Computed values

Calculations on WSiC₂ (P3m1, #156) with DFT (PBE) yield a density of states within about 0.2 eV of the Fermi level of 0.336 states/eV per atom. Calculations on SnSeTe (P3m1, #156) (under biaxial strain of -1% in the (0001) plane) with DFT-LDA yield a density of states within about 0.2 eV of the Fermi level of 0.509 states/eV per atom and a mean Fermi velocity of 6.940 10⁵ m/s. Calculations on HfNiGeSi (Pm, #6) (under biaxial strain of +1.2% in the (001) plane) with DFT (PBE) yield a density of states within about 0.2 eV of the Fermi level of 0.532 states/eV per atom and a mean in-plane stress, positive in tension of 1.742 GPa. Calculations on YTiGe (P4/nmm, #129) (under biaxial strain of +1.2% in the (001) plane) with DFT (PBEsol) yield a density of states within about 0.2 eV of the Fermi level of 1.056 states/eV per atom, an energy relative to the unstrained cell of 2.948 meV/atom and a mean in-plane stress, positive in tension of 2.247 GPa. Calculations on HfW2TiSi4 (Pmm2) (at 10 GPa) with PW91 yield a density of states within about 0.2 eV of the Fermi level of 0.391 states/eV per atom. Calculations on Ge3Sn (P21/m) with LAK yield a density of states within about 0.2 eV of the Fermi level of 0.054 states/eV per atom. Calculations on LaRh2As2 (P4/nmm) with DFT-LDA yield a density of states within about 0.2 eV of the Fermi level of 0.689 states/eV per atom. With DFT (PBEsol), we obtain for LaRh₃Ga₂ (P6/mmm, #191) (under biaxial strain of -2% in the (0001) plane) (remark: doubtful: the k-mesh, or the interpolation on it, may be too coarse) a density of states within about 0.2 eV of the Fermi level of 0.610 states/eV per atom. With r2SCAN meta-GGA, we obtain for rock-salt HfN a density of states within about 0.2 eV of the Fermi level of 0.300 states/eV per atom and a mean Fermi velocity of 11.06 10⁵ m/s. With r2SCAN meta-GGA, we obtain for NbSiC₂ (P6₃mc, #186) (with the lattice vectors of TiSiC₂) a density of states within about 0.2 eV of the Fermi level of 0.335 states/eV per atom. Calculations on CuSbS₂ (R3m, #160) with r2SCAN meta-GGA yield a density of states within about 0.2 eV of the Fermi level of 0.557 states/eV per atom and a mean Fermi velocity of 4.650 10⁵ m/s. With r2SCAN meta-GGA, we obtain for ScMoMnCo (P4mm, #99) a density of states within about 0.2 eV of the Fermi level of 1.177 states/eV per atom, a mean Fermi velocity of 2.001 10⁵ m/s, a spin polarisation near the Fermi level of -33.00 % and a largest spin moment on one atom of 2.433 μB. Calculations on Zr₂Ta₃N₅ (R-3m, #166) with DFT (PBEsol) (remark: doubtful) yield a density of states within about 0.2 eV of the Fermi level of 0.429 states/eV per atom. Calculations on Lu2RhCoC2 (Pmmm) with DFT (PBEsol) yield a density of states within about 0.2 eV of the Fermi level of 0.529 states/eV per atom. Calculations on ordered FeS₀.₂₅Te₀.₇₅ (Pmm2, #25) (under biaxial strain of +1% in the (100) plane) with DFT (PBEsol) (remark: doubtful) yield a density of states within about 0.2 eV of the Fermi level of 0.750 states/eV per atom, a spin polarisation near the Fermi level of -16.51 %, a largest spin moment on one atom of 2.005 μB, an energy relative to the unstrained cell of 0.520 meV/atom and a mean in-plane stress, positive in tension of 0.484 GPa. Calculations on Ta2NbMoC4 (R3m) (on the lattice of Hf2NbMoC4) with DFT (PBE) yield a density of states within about 0.2 eV of the Fermi level of 0.409 states/eV per atom. With revPBE, we obtain for NbN (Fm-3m, #225) a density of states within about 0.2 eV of the Fermi level of 0.464 states/eV per atom and a mean Fermi velocity of 8.366 10⁵ m/s. Calculations on FeCoP (Amm2, #38) with TPSS yield a density of states within about 0.2 eV of the Fermi level of 0.396 states/eV per atom, a spin polarisation near the Fermi level of -62.80 % and a largest spin moment on one atom of 2.081 μB. With DFT (PBEsol), we obtain for a two-dimensional crystal of TiSnSe₄ (with the lattice vectors of HfSnSe₄) (remark: doubtful) a density of states within about 0.2 eV of the Fermi level of 0.246 states/eV per atom. With DFT (PBE), we obtain for a two-dimensional crystal of SiGeS₂Se₂ a density of states within about 0.2 eV of the Fermi level of 0.189 states/eV per atom. Calculations on Hf2CSi (Imm2) with DFT-LDA yield a density of states within about 0.2 eV of the Fermi level of 0.737 states/eV per atom and a mean Fermi velocity of 3.293 10⁵ m/s. With PBEsol+SOC, we obtain for 1T-PdTe₂ (under an applied pressure of 3 GPa) a density of states within about 0.2 eV of the Fermi level of 0.494 states/eV per atom and a mean Fermi velocity of 6.327 10⁵ m/s. Measurements on unstrained Mn2AlB2 (Cmmm) find an ordered moment of 0.71 μB (for Mn, 1.6 K, neutron powder diffraction). Calculations on Mn₂AlB₂ MAB phase ([100] axis strained uniaxially by +1%) with r2SCAN meta-GGA yield a density of states within about 0.2 eV of the Fermi level of 0.758 states/eV per atom, a spin polarisation near the Fermi level of -33.69 % and a largest spin moment on one atom of 2.233 μB. With rSCAN, we obtain for RuMo₂Si₆ (P-3m1, #164) (under an applied pressure of 1.5 GPa) a density of states within about 0.2 eV of the Fermi level of 0.507 states/eV per atom.